DFT results

With SG4, we obtain for perovskite BaSnO$_{3}$ a calculated energy gap of 0.86 eV. Experimentally, it has a band gap of 3.2 eV (perovskite). With GGA-PBEsol, we obtain for rhombohedral CoCr$_{2}$SnO$_{6}$ (R3, rhombohedral) (remark: without LO-TO splitting) a highest optical phonon frequency at Γ of 595 cm^-1. With r²SCAN, we obtain for tetragonal RuSn$_{2}$ (I4/mcm, tetragonal) a mean atomic volume of 19.6 A^3/atom. In the lab, RuSn2 (I4/mcm) shows a volume of 19.37 Å³/atom (diffraction). With PET-MAD-S 1.6 (machine-learned potential), we obtain for tetragonal V$_{3}$Mo$_{2}$Pd (P4/mmm, tetragonal) a mean atomic volume of 14.4 A^3/atom.